{"compound": "Nb2Mo2Mn8InAlSn2", "space_group": "#123", "method": "r2SCAN+rVV10", "largest atom-resolved magnetic moment [μB]": 3.47, "saturation magnetization [T]": 1.01, "magnitude of the spin polarisation P at the Fermi energy [%]": 34, "energy of the lowest non-ferromagnetic order relative to the ferromagnetic state [meV per magnetic atom]": 46}
{"compound": "dithallium trioxide", "space_group": "#148", "method": "r2SCAN", "net magnetization [μB per atom]": 0.00}
{"compound": "SiB2CS2", "space_group": "#166", "method": "r2SCAN+rVV10", "modulus of rigidity (G) [GPa]": 57, "E-modulus [GPa]": 136}
{"compound": "hexagonal rhenium diboride", "expt.": "shear modulus = 273 GPa (hexagonal ReB2 type, 295 K, resonant ultrasound spectroscopy), Young's modulus = 712 GPa", "method": "r2SCAN", "modulus of rigidity (G) [GPa]": 291.5, "E-modulus [GPa]": 686}
{"compound": "palladium cobalt silicide (Pd2CoSi)", "space_group": "#62", "system": "double counting: fixed, bands: r2scan, kelvin: 600", "method": "r2SCAN+DMFT at 600 K with a fixed double counting, paramagnetic", "PM-state E_gap (DMFT) [eV]": 0.0, "largest PM-state long-lived site magnetic moment along one axis calculated with DMFT [μB]": 0.86, "largest unscreened (instantaneous) local moment along one axis within DMFT [μB]": 1.53}
{"compound": "Tm3Fe4Ge4", "space_group": "Immm", "method": "PBEsol+DMFT at 600 K with a fixed double counting, paramagnetic", "remark": "4f levels left out; 4f moments left out", "PM-state E_gap (DMFT) [eV]": 0.0, "DMFT mass enhancement": 3.20, "linear specific-heat coefficient γ (DMFT, per f.u.) [mJ/(mol K²)]": 133.1, "largest unscreened (instantaneous) local moment along one axis within DMFT [μB]": 2.23, "largest PM-state long-lived site magnetic moment along one axis calculated with DMFT [μB]": 1.50}
{"compound": "nickel germanide (NiGe4)", "space_group": "#164", "method": "r2SCAN", "E_form [eV per atom]": -0.05}
{"compound": "beryllium difluoride", "space_group": "#84", "method": "r2SCAN0", "net magnetization [μB per atom]": 0.00}